Task: estimate the r2SCAN result for ZrGd₃As₄ [Pm3̄m, #221].
Answer: site magnetic moment (max.) 7.02 μ_B, μ_0M_s 0.00 T, absolute DOS spin polarization at E_F 0.0 % and energy of the lowest non-ferromagnetic order relative to the ferromagnetic state -9 meV per magnetic atom

Task: estimate the PBE result for Be4Si2O7F2 [Imm2].
Answer: computed smallest direct gap 6.36 eV

Task: estimate the r2SCAN+rVV10 result for ordered Cs₀.₅Rb₀.₅Au [Fm3̄m, #225].
Answer: heat of formation -0.27 eV per atom

Q: What does r2SCAN+rVV10 give for NiN₂H₆Br₂ [Imm2, #44]?
A: The total magnetic moment per atom is 0.00 μ_B/atom.

Q: What does r2SCAN give for double perovskite MgBa₂TeO₆?
A: The atomic volume is 13.5 Å^3/atom.

Q: What does r2SCAN give for PbTl₂Rh₃ [P6/mmm, #191]?
A: The total magnetic moment per atom is 0.00 μ_B/atom.

Q: What does HSE06 give for Rb2NaTlCl6 [Fm-3m]?
A: The computed VBM–CBM gap is 3.24 eV.

Q: What does PBEsol+DMFT at 600 K, paramagnetic give for BaLaTi2O5 [P4/mmm]?
A: The effective mass enhancement from dynamical mean-field theory is 1.4, the Sommerfeld parameter γ per f.u. in dynamical mean-field theory (DMFT) is 12.7 mJ/(mol K²), the largest equal-time local moment ⟨m_z²⟩^(1/2) from dynamical mean-field theory (DMFT) is 1.33 μ_B, the largest dynamically screened local magnetic moment along a single axis in the paramagnetic phase (DMFT) is 0.2 μ_B and the E_g (DMFT, paramagnetic) is 0.0 eV.

Q: What does r2SCAN+U give for Mn₂Cd₃O₅ [C2/m, #12]?
A: The heat of formation is -1.57 eV per atom.

Q: What does PBE give for MnRbF₄ [C2/m, #12]?
A: The atomic volume is 19.8 Å^3/atom.
In experiments on MnRbF4 (P21/c), the volume is 15.33 Å³/atom (293 K, diffraction).

Q: What does r2SCAN give for ordered Cs₀.₅Rb₀.₂₅Na₀.₂₅O [C2, #5]?
A: The theoretical density is 4.01 g cm⁻³, the energy above the convex hull of competing phases is 61 meV per atom and the cohesive energy is 2.91 eV per atom.

Q: What does HSE06 give for SbF₃ (antimony trifluoride) [R3m, #160]?
A: The computed VBM–CBM gap is 6.63 eV.
As measured, SbF3 (Ama2) has an optical gap of 4.3 eV (UV-vis-NIR absorption edge).